Within PBEsol, TiTaW$_{4}$ [Cmmm] (remark: without LO-TO splitting) is found to have a highest zone-center phonon frequency of 267 cm⁻¹.
CaMgAl$_{2}$ [Fm-3m] was studied in PBEsol (remark: without LO-TO splitting), where its highest zone-center phonon frequency equals 268 cm⁻¹.
MgTlSb [P4/nmm] was studied in PET-OMAD-S (machine-learned potential) (remark: without LO-TO splitting), where its highest zone-center phonon frequency equals 225 cm⁻¹.
Rb2CdF4 [I4/mmm] (+0.8% biaxial strain in the (001) plane) was studied in r2SCAN (remark: without LO-TO splitting), where its highest zone-center phonon frequency equals 407 cm⁻¹.
FrK$_{2}$TaO$_{4}$ [I-42m] was studied in HISS (remark: without LO-TO splitting), where its highest zone-center phonon frequency equals 869 cm⁻¹.
Within PET-OMat-S+D3(BJ) (machine-learned potential), Mg$_{2}$Pb$_{2}$SnS$_{5}$ [R3m] (remark: without LO-TO splitting) is found to have a highest zone-center phonon frequency of 327 cm⁻¹.
In experiments on unstrained SiS2 (bulk chain structure of edge-sharing tetrahedra, Ibam), the highest zone-centre phonon is 630 cm⁻¹ (Raman). Within rVV10, CdI2-type SiS2 [P-3m1] (+1.5% biaxial strain in the (0001) plane) (remark: without LO-TO splitting) is found to have a highest zone-center phonon frequency of 526 cm⁻¹.
Within r²SCAN+D3(BJ), PdSe2Br2Cl4 [P-1] (remark: without LO-TO splitting) is found to have a highest zone-center phonon frequency of 389 cm⁻¹.
MoRu$_{2}$Ni [P-6m2] was studied in HSEsol (remark: without LO-TO splitting), where its highest zone-center phonon frequency equals 247 cm⁻¹.
Within LDA, AlPSiS [P3m1] (remark: without LO-TO splitting) is found to have a highest zone-center phonon frequency of 527 cm⁻¹.
Within Stillinger-Weber (force field), Cd$_{2}$HgZnS$_{4}$ [P-4m2] (remark: without LO-TO splitting) is found to have a highest zone-center phonon frequency of 439 cm⁻¹.
Within r2SCAN, KNaLiVTe$_{4}$ [I-4] (remark: without LO-TO splitting) is found to have a highest zone-center phonon frequency of 308 cm⁻¹.
Within PBEsol, RbHgScF$_{6}$ [P312] (uniaxial strain ε = +2.4% along [11-20]) (remark: without LO-TO splitting) is found to have a highest zone-center phonon frequency of 469 cm⁻¹.
SrAlF6 [Fm-3m] (+2.4% biaxial strain in the (001) plane) was studied in PBEsol (remark: without LO-TO splitting), where its highest zone-center phonon frequency equals 590 cm⁻¹.
Measurements on unstrained SiC (3C (zinc blende), F-43m) find a highest zone-centre phonon of 797.5 cm⁻¹ (292 K, FTIR reflectance). 3C-SiC (shear strain of +0.75% between the [110] and [001] directions) was studied in r2SCAN (remark: without LO-TO splitting), where its highest zone-center phonon frequency equals 804 cm⁻¹.
NaTlSe2 [P-6m2] was studied in MACE-MPA-0 (machine-learned potential) (remark: without LO-TO splitting), where its highest zone-center phonon frequency equals 192 cm⁻¹.
Ca$_{4}$H$_{6}$BrCl [C2/m] (+0.75% isotropic strain within the (010) plane) was studied in r²SCAN+D3(BJ) (remark: without LO-TO splitting), where its highest zone-center phonon frequency equals 1171 cm⁻¹.
RbNa2SbO4 [I-42m] was studied in r2SCAN (remark: without LO-TO splitting), where its highest zone-center phonon frequency equals 719 cm⁻¹.
TlAuI$_{2}$ [C2/m] (uniaxial strain ε = -0.5% along [001]) was studied in PBEsol (remark: without LO-TO splitting), where its highest zone-center phonon frequency equals 200 cm⁻¹.
SrPdSb [P-6m2] was studied in PBEsol (remark: without LO-TO splitting), where its highest zone-center phonon frequency equals 197 cm⁻¹.
ScYAuAg [F-43m] was studied in r2SCAN (remark: without LO-TO splitting), where its highest zone-center phonon frequency equals 185 cm⁻¹.
When unstrained GaTe (monoclinic layered, C2/m) is measured, the highest zone-centre phonon is 283 cm⁻¹ (single crystal, 300 K, micro-Raman). rock-salt GaTe [Fm-3m] (uniaxial strain ε = -3% along [111]) was studied in r2SCAN (remark: without LO-TO splitting), where its highest zone-center phonon frequency equals 85 cm⁻¹.
Zr$_{3}$NiIn$_{2}$ [P-3m1] was studied in r2SCAN (remark: without LO-TO splitting), where its highest zone-center phonon frequency equals 214 cm⁻¹.
MoPtNi2 [I4/mmm] was studied in PBEsol (remark: without LO-TO splitting), where its highest zone-center phonon frequency equals 244 cm⁻¹.
Within r²SCAN+D3(BJ), Ti$_{2}$S$_{4}$Br$_{3}$Cl [P1] (remark: without LO-TO splitting) is found to have a highest zone-center phonon frequency of 595 cm⁻¹.
Within PBEsol, TiRh [P2/m] (remark: without LO-TO splitting) is found to have a highest zone-center phonon frequency of 277 cm⁻¹.
Within PET-MAD-S 1.6 (machine-learned potential), SrMg2H6 [P-31m] (-0.75% biaxial strain in the (11-20) plane) (remark: without LO-TO splitting) is found to have a highest zone-center phonon frequency of 1363 cm⁻¹.
Within r2SCAN, TaAu [P4/nmm] (uniaxial strain ε = -1.2% along [100]) (remark: without LO-TO splitting) is found to have a highest zone-center phonon frequency of 184 cm⁻¹.
TaMoSi$_{3}$C$_{5}$ [R3m] was studied in r2SCAN (remark: without LO-TO splitting), where its highest zone-center phonon frequency equals 835 cm⁻¹.
Within r2SCAN, AgCuS [P63/mmc] (remark: without LO-TO splitting) is found to have a highest zone-center phonon frequency of 231 cm⁻¹.
Ru$_{8}$Ga [I4/mmm] (same cell size and shape as Cu$_{8}$Ga) was studied in r2SCAN (remark: without LO-TO splitting), where its highest zone-center phonon frequency equals 338 cm⁻¹.
Ni$_{7}$Zn [Fm-3m] was studied in PBEsol (remark: without LO-TO splitting), where its highest zone-center phonon frequency equals 314 cm⁻¹.